At the PBE level, the KAgIn2Se2(11-20) surface (#164) (t_film = 4.1 Å) shows a valence band maximum below the vacuum level of 4.30 eV.
At the r2SCAN level, Te_Sb in Al4P2AsSb (#160) (substituted fraction x = 1/4) shows a lattice parameter a of 4.022 angstrom, a length of lattice vector c of 39.51 angstrom, an average nearest-neighbor distance at the 4-coordinate dopant site of 2.682 angstrom and a relative change in volume per atom of -0.486 %.
According to vdW-DF-cx, the L12 Ni3Fe(111) surface (t_film = 8.2 Å) has a density of states within about 0.2 eV of the Fermi energy of 0.866 states/eV per atom, a spin polarization ratio near the Fermi energy of -67.76 % and a largest atomic spin magnetic moment of 2.996 μB.
At the PBE level, Si2GeO6 (#5) shows a lattice parameter a of 8.803 angstrom, a b of 4.998 angstrom and a length of lattice vector c of 5.572 angstrom.
According to PBEsol, Ga substituting for Si in wurtzite SiGe (P63mc) (12.5% Ga) has a lattice parameter a of 3.916 angstrom, a length of lattice vector c of 6.497 angstrom, an average nearest-neighbor distance at the 4-coordinate dopant site of 2.432 angstrom and a relative change in volume per atom of 0.853 %.
At the PBEsol level, VReB4 (#187) shows a density of states within about 0.4 eV of the Fermi energy of 0.296 states/eV per atom.
According to PBEsol, Pt4Au (#12) has a cell volume per atom of 15.4 Å3/atom.
According to PBE, the rutile MgF2(100) surface (#136) (t_film = 9.4 Å) has a calculated bandgap of 6.37 eV. As measured, bulk MgF2 (P42/mnm) has an optical gap of 11.8 eV (single crystal, approximate one-photon absorption edge).
At the HSE06 level, Sc3In3Ga2BAl3N12 (#143) (remark: doubtful: it includes the strain energy of another functional's geometry) shows an E_mix (ref. Sc3Ga5BAl3N12 and Sc3In5BAl3N12, both P31m) of 9.033 meV atom⁻¹.
At the PBEsol level, V_C^{0} (site 2 of 4) in GeSi4C4Sn (#8) (30 atoms per supercell) shows a density of states within about 0.4 eV of the Fermi energy of 0.264 states/eV per atom.
At the revPBE+D3(BJ) level, the K3P(0001) surface (#194) (t_film = 5.1 Å) shows an electron affinity (EA) of 1.62 eV.
According to PBEsol, iridarsenite (IrAs2) has a ΔEf of -0.50 eV atom⁻¹.
According to PBEsol, the InBr(010) surface (#63) (t_film = 6.0 Å) has a valence band maximum below the vacuum level of 4.95 eV.
At the LDA level, a 2D sheet of WMoS4 (#8) (1 monolayer) shows a valence band maximum below the vacuum level of 6.02 eV.
At the PBEsol level, a neutral Ta vacancy in TaTiCN (P4/mmm) (32-atom cell) shows a density of states within about 0.4 eV of the Fermi energy of 0.347 states/eV per atom.
At the rev-vdW-DF2 level, α-SnSe (#62) shows a lattice parameter a of 11.69 angstrom, a b of 4.198 angstrom, a length of lattice vector c of 4.462 angstrom, a calculated density of 5.996 g/cm³, an average nearest-neighbor distance ⟨dNN⟩ of 2.780 angstrom and an avg. interlayer spacing of 5.845 angstrom. Experimentally, it has a = 11.501, b = 4.153, c = 4.445 Å (orthorhombic Pnma layered, 295 K, earlier experimental crystal structure, on the paper's own axes) and a density of 6.179 g/cm³.
According to LDA, the (100) surface of Hg4ZnTe5 (Imm2) (9.0 Å film) has an average nearest-neighbor distance ⟨dNN⟩ of 2.667 angstrom, a film thickness (nucleus to nucleus) of 7.410 angstrom and a closest atom–atom distance of 2.540 angstrom.
At the r2SCAN+D3(BJ) level, a sheet of 4Hb-TaSe2 (P63/mmc) (1 layer) shows a density of states within about 0.2 eV of the Fermi energy of 0.580 states/eV per atom.
According to r2SCAN, the (11-20) surface of Ga2NAs (R3m) (7.1 Å film) (remark: doubtful: it includes the strain energy of another functional's geometry) has a surface energy per unit area of 0.24 J/m^2.
According to MACE-MPA-0 (machine-learned potential), the antifluorite Na2Te(111) surface (t_film = 16.4 Å) has a surface energy per unit area of 0.21 J/m^2.
According to MACE-MPA-0 (machine-learned potential), SbAsTa2O8 (Pnn2) has an ω_max(Γ) of the simulation cell of 904.7 1/cm.
At the WC level, Hf_Y in YLuF6 (#10) (substituted fraction x = 1/4) shows a net magnetic moment of the simulation cell (spin only) of 1 μB and a largest atomic spin magnetic moment of 0.636 μB.
According to PBEsol, In2Ga3As5 (#5) has a cell volume per atom of 24.9 Å3/atom.
At the PBE+D3(BJ) level, a 2D sheet of BiSbTe3 (#10) (1 monolayer) shows a cleavage energy Ecl of 0.45 J/m^2.
At the PBE level, the PtSeTe(11-20) surface (#164) (t_film = 7.8 Å) shows a calculated bandgap of 0.00 eV.
At the PBE level, AlGaF6 (#148) shows a static εr of 5.8.
At the PBE+D3(BJ) level, Ta2Mo2O11 (R-3m) shows a cell volume per atom of 15.7 Å3/atom.
According to r2SCAN, W_Ti (next to 6 N) in Ti2CN (#166) (25% W doping) has a lattice parameter a of 3.022 angstrom, a length of lattice vector c of 30.29 angstrom, an average nearest-neighbor distance at the 6-coordinate dopant site of 2.174 angstrom and a relative change in volume per atom of 1.358 %.
At the PBE+D3(BJ) level, the Al3P2As(100) surface (#44) (t_film = 7.8 Å) (remark: doubtful: it includes the strain energy of another functional's geometry) shows a surface energy per unit area of 1.07 J/m^2.
At the PBEsol level, a (10-10) film of InP (about 10 Å thick, with Sb for the outermost P) (remark: doubtful) shows a density of states within about 0.2 eV of the Fermi energy of 0.414 states/eV per atom.
According to r2SCAN, Na_Li^{0} in NaLiNb2O6 (#146) (40-atom cell, chemical potentials of the pure elements) (remark: doubtful: it includes the strain energy of another functional's geometry) has an E_form of 0.40 eV.
At the LDA level, Al2GaF9 (#164) shows an average electron effective mass of 0.57 m0.